DFT results

Task: estimate the DFT-PBEsol result for Zn2SbAsO7 in C2/m.
Answer: formation energy per atom -1.36 eV atom⁻¹

Task: estimate the DFT-PBE result for cubic perovskite SrCoO3 in Pm-3m, cubic (spins antiparallel between neighbouring (110) planes).
Answer: net magnetic moment μ 0.00 μB per atom
When SrCoO3 (Pm-3m) is measured, the net moment is 0.5 μB/atom (on a bulk sample).

Q: What does PBE+D3(BJ) give for W3MoS8 in Imm2 (remark: doubtful)?
A: The electron effective mass is 0.55 m₀.

Q: What does DFT-PBEsol give for Sr2ZrSnO6 in P4/m?
A: The density is 5.896 g cm⁻³, the mean distance to the closest neighbouring atom is 2.173 Å, the a is 5.710 Å, the unit cell dimension c is 4.157 Å and the ⟨d_NN⟩ (Zr site, 6-fold coordination) is 2.075 Å.